DFT results

When the neutral Mo vacancy in YZrMo4 intermetallic (F-43m) (24-atom host supercell) is calculated with PBEsol, the near-Fermi-level density of states (DOS, window half-width ≈ 0.4 eV) is 1.003 states/eV per atom.
We ran v2-sregTM on Au incorporated on the Cu sublattice in TaCo4Cu intermetallic (F-43m) (1-in-4 replacement) and found that its near-Fermi-level density of states (DOS, window half-width ≈ 0.4 eV) is 1.075 states/eV per atom, its spin polarisation near the Fermi level is -45.27 %, its total spin magnetic moment of the cell is 17.11 μB and its highest spin moment of any atom is 1.235 μB.
We ran r2SCAN on manganese boride (Mn5B3) (Fmmm) and found that its near-Fermi-level density of states (DOS, window half-width ≈ 0.4 eV) is 0.435 states/eV per atom, its spin polarisation near the Fermi level is 32.78 % and its highest spin moment of any atom is 2.314 μB.
We ran HSE06 on P incorporated on the N sublattice (next to 3 Nb and 3 V) in niobium vanadium nitride (Nb3V2N5) (P-6m2) (1-in-20 replacement) and found that its near-Fermi-level density of states (DOS, window half-width ≈ 0.4 eV) is 0.078 states/eV per atom.
When calcium silver germanide (CaAgGe2) (Pnma) is calculated with HISS, the near-Fermi-level density of states (DOS, window half-width ≈ 0.4 eV) is 0.207 states/eV per atom.
When Mg4Zr4Pd7Pt intermetallic (Cm) is calculated with BEEF-vdW, the near-Fermi-level density of states (DOS, window half-width ≈ 0.4 eV) is 0.654 states/eV per atom and the ΔE_mix vs. P63/mmc MgZrPd2 and P63/mmc MgZrPt2 is -6.030 meV per atom.
We ran r2SCAN+SOC on neutral antisite Sb on the Rh sublattice (site 2 of 3) in strontium rhodium tin antimonide (Sr2Rh4Sn3Sb) (P-4m2) (30-atom host supercell) and found that its near-Fermi-level density of states (DOS, window half-width ≈ 0.4 eV) is 0.505 states/eV per atom.
We ran r2SCAN+SOC on GeSi12C3 (P1) and found that its near-Fermi-level density of states (DOS, window half-width ≈ 0.4 eV) is 0.102 states/eV per atom.
When diplatinum silicide (P31m) is calculated with LDA, the near-Fermi-level density of states (DOS, window half-width ≈ 0.4 eV) is 0.191 states/eV per atom.
We ran PBEsol on Al substituting for Ni in RuNi2Ga3 (P4/mmm) (1 in 8) and found that its near-Fermi-level density of states (DOS, window half-width ≈ 0.4 eV) is 0.424 states/eV per atom.
Experimentally, Ni (Fm-3m) has an ordered moment of 0.6 μB (for Ni, reduced to saturation at 0 K). We ran PBEsol on nickel and found that its near-Fermi-level density of states (DOS, window half-width ≈ 0.4 eV) is 1.508 states/eV per atom, its spin polarisation near the Fermi level is -65.93 % and its highest spin moment of any atom is 0.637 μB.
We ran OFR2 on neutral antisite Ir on the La sublattice in LaIrAl6 intermetallic (P4/mmm) (32-atom host supercell) and found that its near-Fermi-level density of states (DOS, window half-width ≈ 0.4 eV) is 0.444 states/eV per atom.
When Ga incorporated on the Mg sublattice in magnesium copper phosphide (MgCuP) (P6_3/mmc) (dopant: Ga, 5.56%) is calculated with r2SCAN, the near-Fermi-level density of states (DOS, window half-width ≈ 0.4 eV) is 0.088 states/eV per atom.
We ran PBEsol on a neutral Au vacancy in Mg4Au2Ag3 (P-3m1) (36-atom cell) and found that its near-Fermi-level density of states (DOS, window half-width ≈ 0.4 eV) is 0.286 states/eV per atom.
We ran HSE03+SOC on W incorporated on the Nb sublattice in niobium boride (NbB3) (C2/c) (dopant: W, 25%) and found that its near-Fermi-level density of states (DOS, window half-width ≈ 0.4 eV) is 0.224 states/eV per atom.
When Pb substituting for Al (site 2 of 5) in La2AuAl7 (P4mm) (1 in 28) is calculated with HSE06, the near-Fermi-level density of states (DOS, window half-width ≈ 0.4 eV) is 0.333 states/eV per atom.
We ran r2SCAN on VNi6In intermetallic (P4/mmm) and found that its near-Fermi-level density of states (DOS, window half-width ≈ 0.4 eV) is 0.626 states/eV per atom.
When the neutral P vacancy (site 1 of 6) in TaNb7As2P6 (Cm) (32-atom host supercell) is calculated with r2SCAN+SOC, the near-Fermi-level density of states (DOS, window half-width ≈ 0.4 eV) is 0.330 states/eV per atom.
When Ta3W3C2N4 (P3m1) is calculated with rev-vdW-DF2, the near-Fermi-level density of states (DOS, window half-width ≈ 0.4 eV) is 0.183 states/eV per atom.
We ran PBEsol on Sc4STe5 (P-1) and found that its near-Fermi-level density of states (DOS, window half-width ≈ 0.4 eV) is 0.326 states/eV per atom.
We ran BEEF-vdW on S incorporated on the C sublattice in UB2C (R-3m) (1-in-6 replacement) and found that its near-Fermi-level density of states (DOS, window half-width ≈ 0.4 eV) is 0.927 states/eV per atom, its spin polarisation near the Fermi level is 40.94 %, its total spin magnetic moment of the cell is 10.14 μB and its highest spin moment of any atom is 1.888 μB.
We ran r2SCAN on famatinite Cu3SbS4 (I-42m) and found that its near-Fermi-level density of states (DOS, window half-width ≈ 0.4 eV) is 0.235 states/eV per atom.
When Ag3Cu3Sn2 intermetallic (P4mm) is calculated with LDA, the near-Fermi-level density of states (DOS, window half-width ≈ 0.4 eV) is 0.284 states/eV per atom.
When W incorporated on the Hf sublattice in hafnium zirconium tantalum silicide (Hf2ZrTaSi2) (Fmm2) (1-in-12 replacement) is calculated with r2SCAN+SOC, the near-Fermi-level density of states (DOS, window half-width ≈ 0.4 eV) is 0.439 states/eV per atom.
When a neutral Se vacancy (site 3 of 3) in Pt2Se3Te (Pm) (24-atom cell) is calculated with LDA, the near-Fermi-level density of states (DOS, window half-width ≈ 0.4 eV) is 0.366 states/eV per atom.
We ran HISS on Hg incorporated on the Ga sublattice (9-fold site) in LaPt6Ga4 intermetallic (P-6m2) (1-in-12 replacement) and found that its near-Fermi-level density of states (DOS, window half-width ≈ 0.4 eV) is 0.331 states/eV per atom.
When the neutral Si vacancy (site 1 of 6) in SnSi3C (R3m) (40-atom host supercell) is calculated with r2SCAN, the near-Fermi-level density of states (DOS, window half-width ≈ 0.4 eV) is 0.154 states/eV per atom.
When Y6Ge2SnSe3 (P-1) is calculated with PBEsol, the near-Fermi-level density of states (DOS, window half-width ≈ 0.4 eV) is 0.309 states/eV per atom.
When neutral antisite Ca on the As sublattice (9-fold site) in calcium manganese arsenide (CaMn6As4) (P-6m2) (33-atom host supercell) is calculated with r2SCAN (remark: not the ground state), the near-Fermi-level density of states (DOS, window half-width ≈ 0.4 eV) is 0.605 states/eV per atom, the spin polarisation near the Fermi level is -25.10 %, the total spin magnetic moment of the cell is 59.22 μB and the highest spin moment of any atom is 3.666 μB.
When Bi incorporated on the Ti sublattice in HfGa2-type TiAl2 (1-in-8 replacement) is calculated with HSE06, the near-Fermi-level density of states (DOS, window half-width ≈ 0.4 eV) is 0.387 states/eV per atom.
We ran rMS-RPBEl on Zr3Ti2Al3 intermetallic (C2) and found that its near-Fermi-level density of states (DOS, window half-width ≈ 0.4 eV) is 0.999 states/eV per atom.
When Bi incorporated on the Sb sublattice (next to 1 Au, 2 Pd and 1 Sb) in palladium gold antimonide (Pd3AuSb8) (R-3) (1-in-16 replacement) is calculated with r2SCAN, the near-Fermi-level density of states (DOS, window half-width ≈ 0.4 eV) is 0.340 states/eV per atom.